| crystal | symmetry | case | functional | remark | result | measured |
|---|---|---|---|---|---|---|
| monoclinic HfNbNiGe$_{2}$ | C2/m, #12 | - | DFT-r2SCAN | - | average nearest-neighbor distance around Ni (CN = 4) 2.331 angstrom | - |
| monoclinic LuO$_{2}$ | C2/m, #12 | - | DFT-PBEsol | doubtful | m$_{e}$* 2.28 m0 | - |
| monoclinic AuRhGeSeS$_{3}$ | C2/m, #12 | - | MACE-MPA-0 (machine-learned potential) | - | aggregate shear-wave velocity V$_{S}$ 2.144 km/s; Debye characteristic temperature from elastic data 264.5 K | - |
| tetragonal FeVO$_{4}$ | I$\bar{4}$m2, #119 | - | DFT-PBEsol | - | largest local spin magnetic moment μ$_{spin}$ 3.512 μ_B | FeVO4 (P-1): ordered moment 4.51 μB (for Fe, the largest of three sites, along the ellipse's major axis, at 2 K, by neutron diffraction) |
| hexagonal CsLuTe$_{2}$ | P6$_{3}$/mmc, #194 | - | MS1 | doubtful: it includes the strain energy of another functional's geometry | formation enthalpy -1.4 eV atom⁻¹ | - |
| monoclinic Ti$_{4}$Mo$_{3}$(010) slab | Cm, #8 | 6.3 Å film | PET-MAD-S 1.6 (machine-learned potential) | - | γ$_{surf}$ 2.7 J/m^2 | - |
| In4PAs3 | Pm | S substituting for P, 1 in 4 | DFT-r2SCAN | doubtful | ΔE$_{sub}$ -0.1 eV | - |
| ZrPt2S2Se4 | Cm | Sb substituting for S (next to 1 Pt and 2 Zr), 12.5% Sb | HSE06+D3(BJ) | doubtful: a hybrid seldom loses a moment, so this one has probably kept a false state from its start | calculated widest gap in the density of states around E$_{F}$ 0.502 eV | - |
| monoclinic PtPd$_{3}$P(110) slab | C2/m, #12 | 10.6 Å film | DFT-r2SCAN | - | mean nearest-neighbour distance 2.305 angstrom; film thickness (nucleus to nucleus) 9.676 angstrom; shortest interatomic distance d$_{min}$ 2.216 angstrom | - |
| baddeleyite-type TiO2 | P21/c | W substituting for Ti, 1 in 8 | r2SCAN+D3(BJ) | - | cell spin magnetic moment 2 μ_B; largest local spin magnetic moment μ$_{spin}$ 0.674 μ_B | - |
| monoclinic In$_{4}$Al$_{3}$P$_{3}$As$_{4}$ | Cm, #8 | Hg-on-Al substitution (site 2 of 3), 1 in 9 | r2SCAN+D3(BJ)-ATM | doubtful: the moment doesn't fit the electron count, so bands are partly filled on this k-mesh | cell spin magnetic moment 0.555 μ_B; largest local spin magnetic moment μ$_{spin}$ 0.108 μ_B | - |
| Sn2Ge3Se2Te3 | R3m | (11-20) surface, 6.3 Å film | DFT-PBEsol | - | γ$_{surf}$ 0.4 J/m^2 | - |
| monoclinic BaAs$_{2}$O$_{6}$ | C2/c, #15 | Sn-on-As substitution (6-fold site), 1 in 8 | vdW-DF-C09 | doubtful: it includes the strain energy of another functional's geometry | ΔE$_{sub}$ 0.3 eV | - |
| triclinic Ag$_{6}$Ga$_{4}$Al$_{2}$Se$_{5}$S$_{7}$ | P1, #1 | - | DFT-HSE06 | doubtful: it includes the strain energy of another functional's geometry | alloy formation enthalpy from the I$\bar{4}$ parent compounds Ag$_{3}$Ga$_{2}$AlSe$_{6}$ and Ag$_{3}$Ga$_{2}$AlS$_{6}$ 7.780 meV per atom | - |
| cubic Co$_{21}$Ga$_{2}$B$_{6}$ | Fm$\bar{3}$m, #225 | C-on-B substitution, 1 in 6 | DFT-r2SCAN | - | ΔE$_{sub}$ 1.0 eV | - |
| tetragonal NbCu$_{2}$Ga | P4/mmm, #123 | - | DFT-PBEsol | - | mean density of states in a window of roughly ±0.4 eV centred on E$_{F}$ 0.509 states/eV per atom | - |
| tetragonal V$_{5}$S$_{4}$ | I4/m, #87 | Ag-on-vanadium substitution (12-fold site), 1 in 15 | DFT-r2SCAN | - | a-axis lattice constant 9.028 angstrom; cell length c 3.147 angstrom; avg. dopant–NN distance (12 neighbors) 2.663 angstrom; relative variation of the volume per atom 1.577 % | - |
| orthorhombic ordered In$_{0.75}$Al$_{0.25}$Sb | Amm2, #38 | neutral Sb vacancy (next to 2 Al and 2 In), 32-atom cell | DFT (LDA) | doubtful | cell spin magnetic moment 0.319 μ_B; largest local spin magnetic moment μ$_{spin}$ 0.015 μ_B | - |
| orthorhombic TaRh$_{2}$(010) slab | Cmmm, #65 | 11.9 Å film | rev-vdW-DF2 | - | vacuum work function 5.0 eV | - |
| triclinic Y$_{2}$Nb$_{2}$C$_{3}$ | P$\bar{1}$, #2 | neutral C vacancy (next to 2 Nb), 35-atom cell | HISS | - | mean density of states in a window of roughly ±0.4 eV centred on E$_{F}$ 0.374 states/eV per atom | - |
| orthorhombic BaY$_{3}$Ru(001) slab | Pmma, #51 | 19.9 Å film | HISS | - | calculated energy gap 0.0 eV | - |
| cubic BeZn$_{3}$Se$_{4}$ | P$\bar{4}$3m, #215 | - | r2SCAN0 | - | calculated widest gap in the density of states around E$_{F}$ 4.021 eV; calculated occupied-unoccupied gap 4.021 eV | - |
| Sc5ZrIn4 | P4/mmm | (110) surface, 9.3 Å film | vdW-DF3-opt1 | doubtful: the cells may differ in a second way, such as a distortion that only some of them made, so their differences needn't come from the stated change | mean density of states in a window of roughly ±0.2 eV centred on E$_{F}$ 0.926 states/eV per atom | - |
| HfCo2NiSi5 | P3m1 | Sn substituting for Si (site 5 of 5), 1 in 20 | vdW-DF3-opt2 | - | mean density of states in a window of roughly ±0.4 eV centred on E$_{F}$ 0.386 states/eV per atom | - |